Calculated properties

Calculations on Sn3Se2Te in P-3m1, trigonal (using the Ge3Se2Te cell parameters) with r2SCAN+rVV10 yield a B0 of 94 GPa.
Calculations on BeHg2Se2Te in P3m1, trigonal with MACE-MPA-0 (machine-learned potential) yield a B0 of 47 GPa.
With MACE-MPA-0 (machine-learned potential), we obtain for SiGe in P-6m2, hexagonal a B0 of 82 GPa.
With PBEsol, we obtain for the hafnium platinum silicide HfPtSi in P-62m, hexagonal a B0 of 206 GPa.
Calculations on the strontium zinc bismuth hydride SrZnBiH in P3m1, trigonal with PET-OMat-S (machine-learned potential) yield a B0 of 39 GPa.
With PET-MAD-S 1.6 (machine-learned potential), we obtain for Sr2Ca2SbBiSe in I4mm, tetragonal a B0 of 38 GPa.
Calculations on MgAgZn2Te4 in Ama2 (on the lattice of MgAgZn2Se4) with r2SCAN yield a B0 of 70 GPa.
With MACE-MPA-0 (machine-learned potential), we obtain for ScMn2Al4 in I4/mmm a B0 of 91 GPa.
Calculations on MnPt7 intermetallic in R-3m, rhombohedral with PET-OMat-S (machine-learned potential) yield a B0 of 198 GPa.
Calculations on C4H4As8 in P21/c, monoclinic with SevenNet-l3i5+D3(BJ) (machine-learned potential) (remark: doubtful: it relaxed to a cell whose proportions differ from the given one's by over 8%) yield a B0 of 25 GPa.
With PET-MAD-S 1.6 (machine-learned potential), we obtain for Ba4SiF4 in C2/m, monoclinic a B0 of 31 GPa.
With r2SCAN, we obtain for Hf3TaBi2As2 in P3m1 (on the lattice of Hf3ZrBi2As2) a B0 of 102 GPa.
Measurements on WN (P-6m2) find a bulk modulus of 342 GPa (powder, hydrostatic volume compression). Calculations on tungsten mononitride in Pnma, orthorhombic with PBEsol yield a B0 of 400 GPa.
Calculations on Fe2Pd3Ni intermetallic in C2/m, monoclinic with EAM (force field) yield a B0 of 173 GPa.
With r2SCAN, we obtain for the strontium calcium oxide Sr4CaO5 in I4/m, tetragonal a B0 of 97 GPa.
With MACE-MPA-0 (machine-learned potential), we obtain for LaAlB2O6 in R-3, rhombohedral a B0 of 151 GPa.
Calculations on Mn14CrCo intermetallic in P4/mmm, tetragonal with MACE-MPA-0 (machine-learned potential) yield a B0 of 115 GPa.
Calculations on Pt5Se6Te4 in P-3m1 with r2SCAN+rVV10 yield a B0 of 52 GPa.
Calculations on HgZnSn2Sb4 in Ama2 with MACE-MPA-0 (machine-learned potential) yield a B0 of 40 GPa.
With GFN1-xTB (tight binding), we obtain for Cu7Cd intermetallic in Fm-3m, cubic a B0 of 68 GPa.
Experimentally, CO2 (I, Pa-3) has a bulk modulus of 6.1 GPa. With r2SCAN+rVV10, we obtain for carbon dioxide in Cmce, orthorhombic a B0 of 12 GPa.
With PBEsol, we obtain for LaHgGa2Al4 intermetallic in P4/mmm, tetragonal a B0 of 76 GPa.
With r2SCAN, we obtain for K2UF6 in P-62m a B0 of 52 GPa.
With MACE-MPA-0+D3(BJ) (machine-learned potential), we obtain for Au2TeBr6 in R-3, rhombohedral a B0 of 15 GPa.